Simulation summary

crystal, symmetry, case, expt., functional, remark, result
Ba2TiMoO6, No. 123, -, -, GGA-PBE, doubtful: it includes the strain energy of another functional's geometry, E_form -2.74 eV/atom
PbHgSeTe, P63mc, "+2.4% biaxial strain in the (0001) plane, other dimensions held", -, HSE, -, calculated minimum direct band gap 0.768 eV
AgZnH2, P4/mmm, -, -, SCAN, -, E_form 0.50 eV/atom
27R-carborundum, -, +3% uniaxial strain along [0001], -, MEAM (force field), -, energy relative to the unstrained structure 14.43 meV atom⁻¹; uniaxial stress (tension positive) 14.20 GPa
Zn6GaAl3O12, Cm, +1% biaxial strain in the (001) plane, -, GGA-PBEsol, -, average volume per atom 10.8 Å³/atom
ZrCuAl2, No. 129, -, -, GGA-PBE, -, softest optical mode frequency at q = 0 (negative if unstable) 126.1 1/cm
L12 Pt3Ga, Pm-3m, -1.5% uniaxial strain along [111], unstrained Pt3Ga (P4/mbm): volume 14.76 Å³/atom (diffraction), GGA-PBEsol, -, average volume per atom 14.6 Å³/atom
SnScSbSe4, -, sheet, -, WC, doubtful, electron affinity (EA) 4.16 eV
w-boron nitride, -, -, "density 3.48 g/cm³ (wurtzite, 300 K), a = 2.55 Å (wurtzite, 300 K)", GGA-PBEsol, -, theoretical density 3.501 g/cm^3; ⟨dNN⟩ 1.560 Å; cell length a 2.542 Å; unit cell dimension c 4.205 Å; avg. NN distance at the N site (4 neighbors) 1.564 Å
PtPb4, No. 68, -, -, rVV10, -, average DOS within approximately ±0.2 eV of the Fermi level 0.477 states/eV per atom
Sr2IrPdO6, No. 87, -, -, GGA-PBE, -, average volume per atom 13.3 Å³/atom
Fe3CoNi2B6, No. 38, -, -, GGA-PBE, -, average DOS within approximately ±0.4 eV of the Fermi level 0.490 states/eV per atom; spin polarisation in the vicinity of the Fermi level -7.87 %; largest local spin magnetic moment μ_spin 1.041 μB
InAl2BP4, No. 156, -, -, GW (G₀W₀@PBE), -, calculated minimum direct band gap 0.812 eV
Al7N2P3As2, No. 8, -, -, GGA-PBEsol, -, calculated minimum direct band gap 0.839 eV
Ni3Sb, No. 225, on the lattice of Ni3Al, -, GGA-PBEsol, -, average DOS within approximately ±0.2 eV of the Fermi level 0.549 states/eV per atom; average vF 5.998 10⁵ m/s; largest local spin magnetic moment μ_spin 0.000 μB
chromium(III) nitride (CrN), No. 139, -, -, PW91, -, net spin moment 0.00 Bohr magnetons per atom
SrNiSi2O6, C2/c, -, -, rigid-ion Morse (force field), -, softest optical mode frequency at q = 0 (negative if unstable) 84.88 1/cm
BaPbTi2O6, P4/mmm, -, -, HSE03, -, calculated minimum direct band gap 2.504 eV
Ge4SSeTe2, -, sheet, -, rev-vdW-DF2, -, calculated minimum direct band gap 0.785 eV
NaYBiI, No. 123, -, -, GGA-PBE, -, average volume per atom 32.5 Å³/atom
La2LuAl3O9, No. 65, -, -, r²SCAN, -, me* 0.53 mₑ
Ta6CN5, No. 10, at 1.5 GPa, -, GGA-PBEsol, -, maximum first-shell bond length around nitrogen 2.224 Å; dilatation ΔV/V -0.424 %
K3CoZn2F9, C2/m, -, -, r²SCAN, -, net spin moment 0.20 Bohr magnetons per atom
Hf4S3Te3Se2, -, "sheet, +2% biaxial strain in its plane", -, GGA-PBEsol, -, work function Φ 4.98 eV
PbGeTi2O6, No. 123, on the lattice of PbGeHf2O6, -, GGA-PBEsol, doubtful, me* 0.73 mₑ
CuPt, No. 123, -, -, rSCAN, doubtful: it includes the strain energy of another functional's geometry, E_form -0.14 eV/atom
strontium manganese trioxide (SrMnO3), No. 221, -, -, GGA-PBEsol, -, θD from elastic constants 662.0 K
Al4P3As, Amm2, -, -, PBE+D3(BJ), -, bulk elastic modulus 84 GPa
GaSbSe2Te, No. 160, -, -, LDA, -, softest optical mode frequency at q = 0 (negative if unstable) 45.19 1/cm
SnBiSbTe4, -, sheet, -, HSE06@PBE, -, ionisation energy 5.15 eV
Ag2NiSn, Pm, -, -, SevenNet-0 (machine-learned potential), without LO-TO splitting, ω_max(Γ) 200 1/cm
NaSbTe2, No. 166, -, "NaSbTe2 (alloy, Fm-3m): band gap 0.47 eV", HSE06@PBE, -, calculated bandgap energy 1.18 eV